cubic barium titanium oxide, optimization started from an orthorhombic Pmmm cell by DFT (PBEsol) → V/N 12.5 Å³/atom [observed: volume 12.86 Å³/atom (diffraction)]